[HSE06@PBE] CdCl4Zn, sheet, in-plane strain: +3%, biaxial: theoretical band gap = 5.21 eV
[GW (G0W0@PBE)] rubidium tetrachloroplatinate (P4/mmm): theoretical band gap = 4.61 eV
[LDA] theta-aluminium oxide (C2/m): theoretical band gap = 4.78 eV [observed: band gap 7.4 eV (θ)]
[optB88-vdW] BGaN3Sc (P3m1), using the GaAlBN3 cell parameters: theoretical band gap = 2.46 eV
[PBE] Mn2FePtCu4 (Pmm2): theoretical band gap = 0.00 eV
[LDA] FIn2 (P-3m1): theoretical band gap = 0.00 eV
[PBE0@PBE] wurtzite ZnSe (P63mc), +1.5% biaxial strain in the (0001) plane: theoretical band gap = 2.83 eV [observed: unstrained ZnSe (wurtzite, P63mc): band gap 2.8 eV]
[optB88-vdW] SSeTa, sheet, using the MoSSe cell parameters: theoretical band gap = 0.00 eV
[PBEsol] B3 hafnium mononitride, (001) biaxial strain, ε∥ = +2.4%, ε⊥ = 0: theoretical band gap = 0.00 eV [observed: unstrained HfN (Fm-3m): band gap 0 eV (a metal, no gap)]
[PBEsol] GaIn3P4 (P-43m): theoretical band gap = 0.77 eV [observed: In0.75Ga0.25P (P63mc): band gap 1.6 eV (nanostructure, 10 K, photoluminescence assigned to band-to-band emission)]
[WC] aluminum antimonide: theoretical band gap = 1.13 eV [observed: band gap 1.6 eV (zincblende, 0 K)]
[LDA] SSe3Sn2 (P-3m1), -1% equibiaxial strain in (0001) (remark: doubtful: the k-points may have missed a band edge, or a crossing of bands): theoretical band gap = 0.48 eV
[LAK] Cl2F3Li5 (R-3m), at 1.5 gigapascals: theoretical band gap = 5.55 eV
[HSE06@PBE] H6Mg2Os (Fm-3m), +1.5% equibiaxial strain in (111): theoretical band gap = 4.58 eV
[HSE06@PBE] GaInN2 (P3m1): theoretical band gap = 1.36 eV [observed: In0.5Ga0.5N (alloy, wurtzite, P63mc): band gap 1.75 eV (film, 295 K, optical absorption)]
[vdW-DF] Ti2N2O (Cmc21), -4.5% uniaxial strain along [100], other dimensions held: theoretical band gap = 2.16 eV